Simulation summary

compound, symmetry, system, measured, method, remark, result
monoclinic Al₂TaNbO₈, Cm, "biaxial ε_∥ = +0.75%, (001) plane", -, MACE-MPA-0+D3(BJ) (machine-learned potential), -, cell volume per atom 12.2 Å3/atom
Hf₃S₂Te₃Se, -, 2D sheet, -, GGA-PBEsol, -, work function 4.88 eV
monoclinic SiGe, Cm, under 1.5 GPa pressure, "Si0.5Ge0.5 (diamond-type random alloy, Fd-3m): highest zone-centre phonon = 490 cm⁻¹ (film, 300 K, Raman scattering)", GFN1-xTB (tight binding), without LO-TO splitting, highest phonon wavenumber at q = 0 (without LO–TO splitting) 445 cm-1
trigonal LaYO₃, P3m1, "biaxial ε_∥ = -3.6%, (112̄0) plane", -, GW (G0W0 from PBE), -, calculated band gap 5.36 eV
In₃Al₂GaSe₆, -, "2D sheet, +0.75% in-plane biaxial strain", -, PBE0@PBE, -, calculated band gap 3.27 eV
rhombohedral Ga₅Sb₄As, R3m, -, -, GGA-PBE, -, cell volume per atom 29.3 Å3/atom
Sn, Imma, "-4.5% biaxial strain in the (001) plane, other dimensions held", "unstrained Sn (α, Fd-3m): band gap = 0.0 eV (300 K)", GGA-PBEsol, -, calculated band gap 0.00 eV
tetragonal KLaTi₂O₆, I4̄2m, -, -, r²SCAN, -, cell volume per atom 11.9 Å3/atom